DFT-r2SCAN run on ordered Ga0.5Al0.5As (P2/m, no. 10) finished: lattice parameter a = 6.959 Å, length of lattice vector b = 4.020 Å, c = 7.097 Å
DFT-PBEsol run on In3GaP4 (P-43m) finished: lattice parameter a = 5.767 Å, ρ_calc = 4.657 g/cm³, average nearest-neighbour interatomic distance = 2.443 Å, average distance d_avg from P to the 4 nearest atoms = 2.499 Å
DFT-PBE run on Al4GaN6Y (Cm, no. 8), substitutional Pb impurity at the Al site (Pb_Al) (site 2 of 4), 1/8 substitution finished: lattice parameter a = 17.27 Å, length of lattice vector b = 3.294 Å, c = 5.307 Å, mean dopant–neighbour distance over the 4 closest atoms = 2.319 Å, volume change per atom = 5.318 %
DFT-PBEsol run on cotunnite strontium fluoride, substitutional S impurity at the F site (S_F) (3-fold site), 1/16 substitution finished: lattice parameter a = 6.391 Å, length of lattice vector b = 3.834 Å, c = 7.484 Å, mean dopant–neighbour distance over the 3 closest atoms = 2.846 Å, volume change per atom = 5.133 %
DFT-PBEsol run on 4H-silicon carbide, +1% biaxial strain in the (0001) plane finished: lattice parameter a = 3.110 Å, c = 10.08 Å; vs expt.: unstrained SiC (4H, P63mc): a = 3.073, c = 10.053 Å (300 K, X-ray diffraction)
DFT-r2SCAN run on ordered Ta0.75Nb0.25 (Fm-3m, no. 225) finished: lattice parameter a = 6.614 Å
DFT-PBEsol run on rock-salt indium nitride finished: lattice parameter a = 4.640 Å, ρ_calc = 8.563 g/cm³, average nearest-neighbour interatomic distance = 2.320 Å, average distance d_avg from In to the 6 nearest atoms = 2.320 Å; vs expt.: InN (hexagonal, P63mc): density = 6.88 g/cm³ (298 K)
DFT-PBEsol run on BiHf2LiO6 (R3, no. 146), substitutional Na impurity at the Li site (Na_Li), 1/4 substitution finished: lattice parameter a = 5.608 Å, c = 14.20 Å, mean dopant–neighbour distance over the 6 closest atoms = 2.466 Å, volume change per atom = 1.039 %
DFT-PBE run on ordered Cd0.75Hg0.25Te (R3m, no. 160), substitutional Se impurity at the Te site (Se_Te) (site 1 of 4), 1/16 substitution finished: lattice parameter a = 4.679 Å, c = 45.76 Å, mean dopant–neighbour distance over the 4 closest atoms = 2.737 Å, volume change per atom = -1.165 %
DFT-PBE run on Au3Cd (Pm-3m, no. 221) finished: lattice parameter a = 4.200 Å
PBE+D3(BJ) run on 3R-TaS2 (R3m) finished: lattice parameter a = 3.300 Å, c = 17.87 Å, ρ_calc = 7.247 g/cm³, average nearest-neighbour interatomic distance = 2.466 Å, mean interlayer spacing ⟨d⟩ = 5.956 Å; vs expt.: a = 3.32, c = 17.94 Å (3-layer polytype, powder X-ray diffraction); TaS2 (trigonal): density = 7.16 g/cm³ (powder, x-ray diffraction)
DFT-r2SCAN run on NbO5V (Cm, no. 8), substitutional Sn impurity at the Nb site (Sn_Nb), 1/4 substitution finished: lattice parameter a = 12.47 Å, length of lattice vector b = 3.731 Å, c = 3.925 Å, mean dopant–neighbour distance over the 6 closest atoms = 2.038 Å, volume change per atom = -0.514 %
DFT-PBEsol run on Al6Nb4Si3Zn3 (Pmm2, no. 25) finished: lattice parameter a = 3.705 Å, length of lattice vector b = 7.462 Å, c = 8.687 Å, ρ_calc = 5.628 g/cm³, average nearest-neighbour interatomic distance = 2.623 Å, average distance d_avg from Zn to the 12 nearest atoms = 2.770 Å
DFT-PBEsol run on HfNi2Si2 (I4/mmm, no. 139) finished: lattice parameter a = 3.710 Å, c = 9.602 Å
DFT-r2SCAN run on ordered InSb0.25P0.75 (P-43m, no. 215), substitutional As impurity at the P site (As_P), 1/12 substitution finished: lattice parameter a = 6.079 Å, mean dopant–neighbour distance over the 4 closest atoms = 2.659 Å, volume change per atom = 0.586 %
DFT-PBE run on Sb6SeTe8 (P1, no. 1) finished: lattice parameter a = 4.302 Å, length of lattice vector b = 10.80 Å, c = 11.38 Å